DFT results

formula; symmetry; system; method; calculated band gap [eV]; measured
rock-salt RbH; Fm-3m; -; r2SCAN; 3.3; optical gap = 4.91 eV (at an unstated temperature, by optical transmission)
K4Ge(P2S6)2; C2/c; on the r2SCAN+rVV10 structure; G0W0@PBE; 3.8; K4Ge(P2S6)2 (monoclinic): band gap = 3.0 eV (single crystal)